| Formula | Symmetry | System | Functional | Volume per atom [Å³ per atom] | measured |
|---|---|---|---|---|---|
| ZnSO4 | No. 82 | - | PBEsol | 15.2 | ZnSO4 (Pnma): volume 11.55 Å³/atom (diffraction) |
| 2H-CuScO2 | No. 194 | biaxially strained by -2% in the (0001) plane | rigid-ion Morse (force field) | 12.3 | unstrained CuScO2 (P63/mmc): volume 12.78 Å³/atom (11 K, diffraction) |
| PbB2SnO6 | R-3 | - | MACE-MPA-0 (machine-learned potential) | 12.5 | - |
| Ti2CoNiGe2 | Pmn21 | -1.2% biaxial strain in the (001) plane | PET-OMat-S (machine-learned potential) | 13.8 | - |